Computed values

With PBE, we obtain for Na$_3$Li$_2$Cl$_5$ (C2/m) a volume per atom of 20.7 A^3/atom. Calculations on Ti$_3$Sn$_3$N$_8$ (P$\bar{6}$) with PET-OMAD-S (machine-learned potential) yield a volume per atom of 15.1 A^3/atom. With PBE, we obtain for GeSi$_2$N$_4$ (I$\bar{4}$2d) a volume per atom of 10.3 A^3/atom. With LDA, we obtain for Cd3Ga2SiO8 (Cm) a volume per atom of 11.4 A^3/atom. With PBE, we obtain for TiCrO$_2$ (P$\bar{3}$m1) (remark: doubtful) a volume per atom of 10.3 A^3/atom. With SevenNet-0+D3(BJ) (machine-learned potential), we obtain for HfPtS$_4$ (P2/m) (-0.75% biaxial strain in the (100) plane) a volume per atom of 18.7 A^3/atom. Calculations on cubic ZrC (at 5 GPa) with LDA yield a volume per atom of 12.3 A^3/atom. Experiment gives ZrC (Fm-3m) at ambient pressure a volume of 12.98 Å³/atom (298 K, diffraction). Calculations on HfZrC$_2$ (R$\bar{3}$m) with PET-OMAD-S (machine-learned potential) yield a volume per atom of 12.5 A^3/atom. With bond-order (force field), we obtain for ZnCdTe$_2$ (I$\bar{4}$2d) a volume per atom of 30.5 A^3/atom. Calculations on Sn$_2$GeSi (R3m) with PBE yield a volume per atom of 29.1 A^3/atom. Calculations on 3C-SiC (F$\bar{4}$3m) with PBE yield a volume per atom of 10.6 A^3/atom. Experimentally, it has a volume of 10.35 Å³/atom (diffraction). Calculations on InGaSb$_2$ (P3m1) with PBEsol yield a volume per atom of 31.6 A^3/atom. With MACE-MPA-0 (machine-learned potential), we obtain for CdSb (P4/mmm) a volume per atom of 29.2 A^3/atom. In experiments on CdSb (Pbca), the volume is 28.46 Å³/atom (diffraction). With PET-OMat-S (machine-learned potential), we obtain for TlMnF$_3$ (Pm$\bar{3}$m) (+1.5% uniaxial strain along [001]) a volume per atom of 16.2 A^3/atom. Calculations on Ti$_3$VSi$_4$ (Pm) with PET-OMAD-S (machine-learned potential) yield a volume per atom of 14.1 A^3/atom. With LDA, we obtain for LaCu$_2$Si$_2$ (I4/mmm) (+1.5% uniaxial strain along [110]) a volume per atom of 16.4 A^3/atom.